Simulation summary

Q: What does r2SCAN+SOC give for ZnWO$_{4}$ (space group P2$_{1}$/c, No. 14)?
A: The V/N is 11.1 A^3/atom.
In the lab, ZnWO4 (P2/c) shows a volume of 11.07 Å³/atom (293 K, diffraction).

Task: estimate the HSE06 result for the (110) surface of Al2PSb (space group I-42d) (4.1 Å film).
Answer: mean nearest-neighbor separation 2.377 Å, slab thickness between the outermost nuclei 2.986 Å and shortest nearest-neighbor distance 2.291 Å

Task: estimate the LDA result for a sheet of In2SSeTe (space group Cm) (2 layers).
Answer: density of states within about 0.2 eV of the Fermi energy 0.166 states/eV per atom

Task: estimate the PET-OMAD-S (machine-learned potential) result for RhSn$_{4}$ (space group Ccce, No. 68).
Answer: lowest optical phonon frequency at Γ (imaginary shown as negative) 50.60 cm⁻¹

Q: What does PBEsol give for an arsenic-on-titanium substitution (As$_\text{Ti}$) in Sn$_{2}$TiO$_{4}$ (space group P4$_{2}$/mbc, No. 135) (1 of 4 replaced)?
A: The substitution energy is 6.53 eV.

Q: What does PBEsol give for Co$_{2}$InAg$_{3}$Cu$_{4}$ (space group Amm2, No. 38)?
A: The crystallographic density D$_{x}$ is 9.833 g cm⁻³, the mean nearest-neighbor separation is 2.537 Å, the a is 4.004 Å, the cell parameter along the b axis is 4.003 Å, the unit cell dimension c is 17.08 Å and the mean interatomic distance between silver and its 12 nearest neighbouring atoms is 2.819 Å.

Task: estimate the r²SCAN result for a neutral tantalum-on-hafnium antisite (Ta$_\text{Hf}$) (site 2 of 2) in a sheet of Hf$_{3}$TaSe$_{8}$ (supercell of 36 atoms).
Answer: density of states within about 0.4 eV of the Fermi energy 0.270 states/eV per atom

Task: estimate the HSE06 result for a neutral missing rubidium atom (V$_\text{Rb}$) in RbMnAs (space group P4/nmm, No. 129) (supercell of 24 atoms).
Answer: density of states within about 0.4 eV of the Fermi energy 0.279 states/eV per atom, net spin magnetic moment per cell 0.000 μ_B and maximum local spin moment 4.084 μ_B

Q: What does r²SCAN give for Ti$_{2}$Rh$_{2}$ZnCu (space group C2/m, No. 12)?
A: The crystallographic density D$_{x}$ is 8.168 g cm⁻³, the mean nearest-neighbor separation is 2.555 Å, the a is 8.446 Å, the cell parameter along the b axis is 4.183 Å, the unit cell dimension c is 4.955 Å and the β (conventional cell) is 90.82 degrees.

Q: What does r²SCAN give for Sr$_{8}$Ag (001) (space group I4/mmm, No. 139) (t$_{film}$ = 4.4 Å)?
A: The work function φ is 2.54 eV.

Q: What does r²SCAN give for the (010) surface of Hg3STe2 (space group Imm2) (13.4 Å film)?
A: The ionization potential is 5.10 eV.

Q: What does PBEsol give for Co$_{2}$Pd$_{6}$Ni (100) (space group Fmmm, No. 69) (t$_{film}$ = 7.6 Å)?
A: The work function φ is 5.02 eV.

Task: estimate the r2SCAN+rVV10 result for a neutral missing ruthenium atom (V$_\text{Ru}$) in NbRu$_{2}$Fe (space group P4/mmm, No. 123) (supercell of 32 atoms).
Answer: density of states within about 0.4 eV of the Fermi energy 0.536 states/eV per atom, spin polarization near the Fermi level -21.05 %, net spin magnetic moment per cell 34.92 μ_B and maximum local spin moment 3.446 μ_B

Q: What does N12 give for Sc$_{3}$Mn$_{2}$IrSnGe$_{2}$ (space group Amm2, No. 38)?
A: The net magnetization is 0.50 Bohr magnetons per atom.

Task: estimate the optB88-vdW result for a tin-on-aluminum substitution (Sn$_\text{Al}$) in BaZn$_{3}$Al$_{4}$ (space group P4/mmm, No. 123) (1 of 16 replaced) (remark: doubtful: it includes the strain energy of another functional's geometry).
Answer: substitution energy 0.24 eV

Task: estimate the PBEsol result for Sc2S2Se (space group Immm).
Answer: formation energy -1.89 eV/atom

Q: What does rev-vdW-DF2 give for a nanosheet of NbBSe (space group R$\bar{3}$m, No. 166) (1-layer slab)?
A: The formation energy is -0.83 eV/atom.

Q: What does WC give for Y$_{2}$PdGa (110) (space group P4/mmm, No. 123) (t$_{film}$ = 9.9 Å) (remark: doubtful)?
A: The density of states within about 0.2 eV of the Fermi energy is 0.683 states/eV per atom.

Task: estimate the MGGAC result for PtAg2 (space group P-3m1).
Answer: density of states within about 0.2 eV of the Fermi energy 0.350 states/eV per atom and ⟨v$_{F}$⟩ 9.287 10⁵ m/s

Q: What does HSE06 give for Y$_{3}$GeTe$_{2}$ (010) (space group C2/m, No. 12) (t$_{film}$ = 6.3 Å) (remark: doubtful: it includes the strain energy of another functional's geometry)?
A: The E$_{surf}$ is 1.39 J/m2.

Task: estimate the r²SCAN result for Hf$_{2}$Ni$_{4}$ZnGa (11$\bar{2}$0) (space group P$\bar{3}$m1, No. 164) (t$_{film}$ = 10.1 Å).
Answer: calculated band-gap energy 0.00 eV

Q: What does PET-OMat-S (machine-learned potential) give for a neutral iridium-on-copper antisite (Ir$_\text{Cu}$) in IrCu$_{2}$Al$_{3}$ (space group P4/mmm, No. 123) (24-atom supercell, referenced to the pure elements)?
A: The defect formation enthalpy ΔH$_{f}$ is -1.63 eV.

Q: What does PBEsol give for Sc$_{4}$InGaN$_{6}$ (space group Pm, No. 6)?
A: The calculated largest spacing between adjacent energy levels near the Fermi level is 0.717 eV and the calculated gap between the highest occupied and lowest unoccupied levels is 0.717 eV.

Task: estimate the BLYP result for the (10-11) surface of hcp Ag (space group P63/mmc) (8.8 Å film).
Answer: work function φ 3.99 eV
In the lab, Ag (Fm-3m) shows a work function of 4.26 eV (pure bulk).

Task: estimate the r²SCAN result for a (110) film of ScSbSe (about 11 Å thick (on the ordered crystal's own axes), with Al for the outermost Sc).
Answer: work function φ 3.83 eV

Q: What does HSE06 give for Y$_{5}$ZrN$_{6}$ (010) (space group C2/m, No. 12) (t$_{film}$ = 15.3 Å)?
A: The calculated band-gap energy is 0.00 eV.

Task: estimate the N12 result for a neutral missing chlorine atom (V$_\text{Cl}$) (3-fold site) in cotunnite-type EuCl$_{2}$ (24-atom supercell, Eu-rich conditions) (remark: doubtful: it includes the strain energy of another functional's geometry).
Answer: defect formation enthalpy ΔH$_{f}$ 0.87 eV

Task: estimate the r²SCAN result for YbAu$_{3}$ (100) (space group Pmmn, No. 59) (t$_{film}$ = 4.9 Å).
Answer: E$_{surf}$ 0.82 J/m2

Q: What does SG4 give for a neutral Cu vacancy (site 4 of 4) in Cu8In3Sn (space group Cm) (36-atom cell)?
A: The density of states within about 0.4 eV of the Fermi energy is 0.255 states/eV per atom.

Q: What does HSE06 give for CuSn$_{2}$GaO$_{4}$ (100) (space group C2/m, No. 12) (t$_{film}$ = 11.3 Å)?
A: The mean nearest-neighbor separation is 1.947 Å, the slab thickness between the outermost nuclei is 10.70 Å and the shortest nearest-neighbor distance is 1.861 Å.

Q: What does HSE06 give for CsRbHOCl (010) (space group Cm, No. 8) (t$_{film}$ = 10.8 Å)?
A: The ionization potential is 4.96 eV.

Task: estimate the r²SCAN result for MgLa$_{2}$FeO$_{6}$ (space group R$\bar{3}$, No. 148).
Answer: maximum local spin moment 3.377 μ_B